{"formula": "V-Ir-Rh compound V2IrRh", "sg": "Cmmm", "case": "superlattice period 2 + 2", "xc": "vdW-DF-cx", "near-Fermi-level density of states (DOS, window half-width ≈ 0.4 eV) [states/eV per atom]": 0.824}
{"formula": "LaGaTeSe", "sg": "Pm", "case": "superlattice period 2 + 2", "xc": "TPSS", "strong-absorption onset (α = 10 μm⁻¹) [eV]": 1.804, "spectral reflectance at 589 nm [%]": 47.39, "589 nm refractive index": 5.029, "imaginary part of the refractive index at 589 nm": 1.376, "193 nm refractive index": 1.035, "imaginary part of the refractive index at 193 nm": 2.262}
{"formula": "Ti-Ni compound TiNi4", "sg": "R-3m", "xc": "r2SCAN+rVV10", "near-Fermi-level density of states (DOS, window half-width ≈ 0.4 eV) [states/eV per atom]": 1.157, "degree of spin polarisation around EF [%]": -47.21, "maximum spin magnetic moment on a single atom [μB]": 0.810}
{"formula": "FePtCo2Mn4Pd4", "sg": "P1", "case": "4 + 4 superlattice", "xc": "MACE-MPA-0 (machine-learned potential)", "ΔHf [eV atom⁻¹]": -0.02}
{"formula": "Cu-Ag-Al compound Cu3Ag3Al2", "sg": "Pmm2", "case": "superlattice period 1 + 1", "xc": "DFT (r2SCAN)", "density [g/cm3]": 8.158, "average distance from each atom to its closest neighbor [Å]": 2.654, "lattice parameter a [Å]": 4.361, "cell parameter along the b axis [Å]": 5.531, "lattice parameter c [Å]": 4.796, "avg. distance from Cu to its 12 NNs [Å]": 2.730}
{"formula": "Fe-Co-Ni compound FeCo2Ni2", "sg": "P4/m", "case": "superlattice period 1 + 1", "xc": "MACE-MPA-0 (machine-learned potential)", "bulk modulus [GPa]": 195}
{"formula": "Ni2Pd2Si (nickel palladium silicide)", "sg": "Cmm2", "case": "superlattice period 2 + 2", "xc": "PET-OMat-S (machine-learned potential)", "cell volume per atom [Å3/atom]": 13.7}
{"formula": "ZrIr2Si (zirconium iridium silicide)", "sg": "Cmcm", "xc": "PET-OMAD-S (machine-learned potential)", "cell volume per atom [Å3/atom]": 15.2}
{"formula": "Be-Co-Al compound Be4CoAl", "sg": "F-43m", "xc": "DFT-PBEsol", "directionally averaged hole effective mass (harmonic mean) [m0]": 0.356, "G_VRH [GPa]": 166.6, "Young's modulus E in the Hill approximation [GPa]": 370.2, "elastic constant C11 [GPa]": 382.7, "elastic constant C12 [GPa]": 46.48, "elastic constant C44 [GPa]": 165.7}
{"formula": "USbTe", "sg": "P4/nmm", "xc": "MACE-MPA-0 (machine-learned potential)", "cell volume per atom [Å3/atom]": 28.0, "observed": "volume 28.15 Å³/atom (diffraction)"}
{"formula": "Mg2PN3", "sg": "Cmc21", "xc": "DFT-PBEsol", "optical transition energy (median) [eV]": 8.793}
{"formula": "ZrRu2SiGe", "sg": "P4/mmm", "case": "superlattice period 1 + 1", "xc": "DFT (r2SCAN)", "ΔHf [eV atom⁻¹]": -0.67}
{"formula": "Ni-Pt-Au-Zn compound NiPtAuZn", "sg": "P4/mmm", "case": "superlattice period 1 + 1", "xc": "v2-sregTM", "net magnetization [μB/atom]": 0.14}
{"formula": "InSeH", "sg": "Pm", "xc": "DFT (LDA)", "remark": "doubtful: it relaxed to a cell whose proportions differ from the given one's by over 8%", "effective mass of electrons [m0]": 0.21}
{"formula": "tetragonal BaO2", "sg": "I4/mmm", "xc": "AM05", "ΔHf [eV atom⁻¹]": -2.01, "observed": "formation enthalpy -629.7 kJ/mol, or -2.175 eV/atom (298 K)"}
{"formula": "Ag2SiSSe2", "sg": "Cmc21", "xc": "LAK", "strong-absorption onset (α = 10 μm⁻¹) [eV]": 2.595, "spectral reflectance at 589 nm [%]": 24.36, "589 nm refractive index": 2.948, "imaginary part of the refractive index at 589 nm": 0.047, "193 nm refractive index": 2.178, "imaginary part of the refractive index at 193 nm": 1.534}